Fe2MnNi3 [P4/mmm] by WC => density of states within about 0.2 eV of the Fermi level 1.077 states/eV per atom, spin polarisation near the Fermi level 14.51 %, largest spin moment on one atom 2.591 μB
Hf3Si3P8 [Imm2] by PET-MAD-S 1.6 (machine-learned potential) => formation energy -0.4 eV per atom
As2F12Fe [I-42d] by PBE+U => formation energy -2.5 eV per atom
GeSi2 [Cm] by PBE => lattice constant a 14.61 Å, lattice constant b 3.922 Å, lattice constant c 9.377 Å, density 3.313 g/cm³, mean distance to the nearest neighbour 2.389 Å, β of the conventional cell 106.0 °
HfO2 [P4_2/nmc] by PET-OMat-S (machine-learned potential) (remark: without LO-TO splitting) => highest zone-center phonon frequency 658 cm⁻¹ [experiment: HfO2 (P21/c): highest zone-centre phonon = 773 cm⁻¹ (Raman scattering)]
F2H4N2Sn [C2/m] by r2SCAN+D3(BJ) => lattice constant a 10.64 Å, lattice constant b 3.263 Å, lattice constant c 4.972 Å, density 3.806 g/cm³, mean distance to the nearest neighbour 1.310 Å, β of the conventional cell 107.5 ° [experiment: a = 10.702, c = 5.05 Å (powder diffraction, on the paper's own axes)]
AsLiMn [P4/nmm] by PET-OMat-S (machine-learned potential) => bulk modulus 64 GPa
Mn2NaO6Y [P-6m2] by PBE => formation energy -2.0 eV per atom
MgPbSe2 [R3m] by LDA => theoretical band gap 1.0 eV
GeN8Si3Sn2 [Pm], uniaxial [001] strain of -3.6% by PBE+D3 => theoretical band gap 1.9 eV
SiGe5N8 [Cc], -2.4% biaxial strain in the (001) plane, other dimensions held by r2SCAN => energy relative to the unstrained cell 20.55 meV/atom, mean in-plane stress, positive in tension -11.93 GPa
Cl6MnPb [R3] by MACE-MPA-0 (machine-learned potential) (remark: doubtful: it includes the strain energy of another functional's geometry) => formation energy -1.1 eV per atom
NiCo2S4 [Fd-3m] by HSEsol => theoretical band gap 0.0 eV [experiment: band gap = 0 eV (spinel, metallic, no gap)]
As3GaIn2 [Imm2] by PET-OMat-S (machine-learned potential) => formation energy -0.3 eV per atom
Cd4S2SeTe [P4mm] by LDA => volume 22 Å³ per atom
BaMo6S8 [R-3], -1.5% biaxial strain in the (0001) plane, other dimensions held by r2SCAN => density of states within about 0.4 eV of the Fermi level 0.475 states/eV per atom, energy relative to the unstrained cell 3.826 meV/atom, mean in-plane stress, positive in tension -2.138 GPa
Cd2Mg6S5Se3 [P3m1], -1.5% (0001) biaxial strain by PET-OMAD-S+D3(BJ) (machine-learned potential) => energy relative to the unstrained cell 2.866 meV/atom, mean in-plane stress, positive in tension -1.295 GPa
PdPtTe4 [P2_1/c], uniaxial [001] strain of +1.2% by HSE06 => theoretical band gap 0.0 eV
Ti4CN3 [C2/m], -0.8% uniaxial strain along [100] by optB88-vdW => density of states within about 0.2 eV of the Fermi level 0.377 states/eV per atom
rock-salt MgSe, +1.2% (111) biaxial strain by MACE-MPA-0 (machine-learned potential) => energy relative to the unstrained cell 2.463 meV/atom, mean in-plane stress, positive in tension 1.548 GPa
GeSe2 [I-42d], uniaxial [001] strain of +4.5% by PBEsol (remark: without LO-TO splitting) => highest zone-center phonon frequency 279 cm⁻¹
SiGe [I-4m2] by PBE => volume 17 Å³ per atom
C4Ge2PbSi5 [Pmm2] by PBE => volume 15 Å³ per atom
InN5Sc2Y2 [I4/mmm], +0.5% (001) biaxial strain by SevenNet-l3i5 (machine-learned potential) => volume 13 Å³ per atom